Calculated properties

mercury thioindate thiospinel by r²SCAN+rVV10 -> length of lattice vector a 10.894 angstrom [experiment: a = 10.83 Å (spinel)]
GdFeO₃ (gadolinium orthoferrite) [#62] by r²SCAN+U, harmonic (remark: with Born charges and ε∞ in PBEsol+U) -> highest Γ phonon frequency (with NAC) 649 cm-1
β-Ga2O3 [C2/m], on the r2SCAN structure by PBEsol (remark: on the structure from r²SCAN) -> ε<sub>∞</sub> 4.16 [experiment: electronic permittivity = 3.72 (square of refractive index)]
1T-titanium(IV) telluride by HSE06 -> length of lattice vector a 3.772 angstrom, c lattice constant 7.134 angstrom [experiment: a = 3.764 Å (CdI2 type, X-ray diffraction)]
rubidium tetrachlorocuprate(II) (Rb<sub>2</sub>CuCl<sub>4</sub>) [Cmce, No. 64] by PBE0 -> length of lattice vector a 15.616 angstrom, lattice constant b 7.314 angstrom, c lattice constant 7.314 angstrom [experiment: a = 15.54 Å (295 K, neutron powder diffraction, on the paper's own axes)]
half-Heusler MnPtSn [F-43m] by r²SCAN+D4 -> volume per atom 19.7 Å3/atom [experiment: volume = 20.47 Å³/atom (diffraction)]
CsCl-type YCu by revPBE -> volume per atom 21.6 Å3/atom
rock-salt YSb [Fm-3m] by PBE -> c<sub>33</sub> 146 GPa, c<sub>44</sub> 23.5 GPa, c<sub>66</sub> 23.5 GPa